Computed values

PBE run on huntite-type dysprosium aluminium borate finished: heat of formation = -2.81 eV/atom
r²SCAN run on LiLaP2 (P21/m) finished: magnetic moment = 0.00 μB/atom
r2SCAN+rVV10 run on Cs2SnI2Cl4 (I4/mmm) finished: density = 4.14 g/cm3, formation energy with respect to competing phases = 19 meV per atom, E_coh = 3.06 eV/atom
PBE run on K2MnCrO4 (I-4) finished: highest magnetic moment on any atom = 3.63 μB, saturation magnetization = 0.27 T
r²SCAN run on NaRuO2 (C2/m), NSP calculation finished: heat of formation = -1.29 eV/atom
r²SCAN run on NaGeTaO5 (C2/c) finished: volume = 12.8 A^3/atom [observed: volume = 12.84 Å³/atom (diffraction)]
r²SCAN run on RbAuTe (P63/mmc) finished: density = 6.71 g/cm3, formation energy with respect to competing phases = 18 meV per atom, E_coh = 2.92 eV/atom, electronic DOS g(EF) = 0.02 per eV per atom
r2SCAN+U run on ordered VI0.5Br2.5 (Cm) (remark: the magnetic order is undecided) finished: magnetic moment = 0.50 μB/atom